DFT results

PBE run on aluminum monophosphide (AlP) [#194] finished: calculated min. direct gap = 1.059 eV [measured: AlP (zincblende, F-43m): smallest direct gap 3.62 eV (300 K, excitonic gap, photoluminescence)]
HSE06@PBE run on WMoO₆ [#103], at a pressure of 7.5 GPa finished: calculated min. direct gap = 2.591 eV
PBE0@PBE run on hafnium oxysulfide (HfOS) [#198], -0.75% (001) biaxial strain finished: calculated min. direct gap = 5.544 eV
PBEsol run on HfZrTiSe₆, nanosheet, biaxial strain ε_∥ = +1.2% (remark: doubtful: the gap is so narrow that the bands may be crossed or inverted) finished: calculated min. direct gap = 0.152 eV
PBEsol run on alpha-Ga₄GeO₈ [#12], -2% (010) biaxial strain finished: calculated min. direct gap = 2.470 eV
LAK run on CdHgSSe [#160], +2.4% axial strain along [0001] at fixed cross-section finished: calculated min. direct gap = 0.288 eV
PBEsol run on HgZnS₂ [#156], +1% (101̄0) biaxial strain finished: calculated min. direct gap = 0.306 eV
HSEsol run on rock-salt LaN [Fm-3m], +4.5% shear strain between [110] and [001] finished: calculated min. direct gap = 0.687 eV
GW (G0W0@PBE) run on InGaS₂ [#187], at a pressure of 2 GPa finished: calculated min. direct gap = 1.949 eV
PBE0@PBE run on In₂GaYN₄ [#156] finished: calculated min. direct gap = 1.889 eV
GW (G0W0@PBE) run on SiGeO₄ [#65] finished: calculated min. direct gap = 5.370 eV
LDA run on SnSiC₂ [#186], -0.75% strain applied along the [112̄0] axis finished: calculated min. direct gap = 2.374 eV
GLLB-SC run on Cd₂SeSO₈ [#38] finished: calculated min. direct gap = 4.555 eV
PBEsol run on barium titanium oxide (BaTiO₃) [#38], -2.4% (001) biaxial strain, out-of-plane dimension fixed finished: calculated min. direct gap = 2.177 eV [measured: unstrained BaTiO3 (tetragonal, P4mm): smallest direct gap 3.13 eV (single crystal, 298 K, from k^2 extrapolation, optical absorption edge)]
PBE run on cubic calcium titanium trioxide finished: calculated min. direct gap = 2.338 eV [measured: CaTiO3 (orthorhombic perovskite, Pnma): smallest direct gap 3.5 eV (Gamma-Gamma, approximate)]
GW (G0W0@LDA) run on cubic CsGeI3 [Pm-3m] finished: calculated min. direct gap = 1.065 eV [measured: CsGeI3 (R3m): band gap 1.6 eV]
HSE06 run on Cd₂SeTe [#156], -1.6% (0001) biaxial strain finished: calculated min. direct gap = 1.099 eV
HSE03 run on SnPtS2Se2, sheet finished: calculated min. direct gap = 2.137 eV
PBE run on niobia (Nb₂O₅) [#25] finished: calculated min. direct gap = 2.052 eV [measured: Nb2O5 (orthorhombic, Pbam): band gap 3.5 eV]
HSE06@PBE run on MoSeTe [#186], +0.5% (0001) biaxial strain finished: calculated min. direct gap = 1.726 eV
r2SCAN run on La₂YAlO₆ [#123], same cell size and shape as La₂ScAlO₆ finished: calculated min. direct gap = 1.929 eV
HSE06 run on zinc-blende InP [F-43m] finished: calculated min. direct gap = 1.224 eV [measured: band gap 1.35 eV (cubic (-43m))]
HSE06@PBE run on Pb₂HfSnO₆ [#123] finished: calculated min. direct gap = 3.634 eV
GW (G0W0@PBE) run on β-tellurium(VI) oxide, -1.5% (0001) biaxial strain finished: calculated min. direct gap = 2.857 eV